First-principles data

* rhombohedral ZnCaO2 (#166): LDA computed Eg^dir 2.841 eV
* TiSnO4 (I41md): PBEsol (remark: doubtful: two programs disagree under PBEsol) static dielectric constant ε0 101.3
* monoclinic ZnAgRbS2 (#15): DD-r2SCANH+SOC computed Eg 2.79 eV; vs lab value: ZnAgRbS2 (alloy, I4/mmm): band gap 2.05 eV (UV-vis diffuse reflectance)
* tetragonal Au2Nb (#139): optB88-vdW atomic volume 17.9 Å^3/atom; vs lab value: Au2Nb (P6/mmm): volume 16.69 Å³/atom (diffraction)
* HfPdGe (P-6m2): PBEsol Debye temperature from elastic constants 321.0 K
* orthorhombic Mg2BaO3 (#71), -0.75% biaxial strain in the (010) plane: PBEsol a 3.542 angstrom, b lattice parameter 4.204 angstrom, c-axis length 10.52 angstrom, D_calc 4.957 g/cc, ⟨dNN⟩ 2.141 angstrom, shortest Mg–neighbor distance in the first coordination shell 2.006 angstrom
* CsLi2AsBr6 (R-3): PET-OMat-S (machine-learned potential) atomic volume 35.4 Å^3/atom
* tetragonal Al3Co2 (#139): r2SCAN a 2.931 angstrom, c-axis length 14.17 angstrom, D_calc 5.423 g/cc, ⟨dNN⟩ 2.435 angstrom
* D022 InPd3, +2.25% uniaxial strain along [110]: optB88-vdW atomic volume 16.5 Å^3/atom
* A15 vanadium-gallium, +3% biaxial strain in the (001) plane: LDA DOS near EF (about ±0.2 eV) 1.461 states/eV per atom, E_strain 9.987 meV per atom, mean in-plane stress σ∥ (positive = tensile) 6.326 GPa
* Mo2Ge (I4/mmm): r2SCAN room-temperature resistivity 42.7 uOhm cm
* rhombohedral BaSiO3 (barium metasilicate) (#166), +2.4% biaxial strain in the (11-20) plane, other dimensions held: HSE06 computed Eg^dir 5.039 eV
* monoclinic SnHfSe4 (#12), on the lattice of HfSnS4: r2SCAN+D3(BJ) lowest Γ-point phonon frequency excluding acoustic modes (imaginary reported as negative) 43.84 1/cm
* rhombohedral SiP (silicon phosphide) (#166): HSE06+D3(BJ) computed Eg 0.57 eV; vs lab value: SiP (Cmc21): band gap 1.71 eV
* tetragonal Al3Rh2Ta (#123): LDA DOS near EF (about ±0.2 eV) 0.360 states/eV per atom
* hexagonal In3PdRh2Mg3 (#189): LDA atomic volume 16.9 Å^3/atom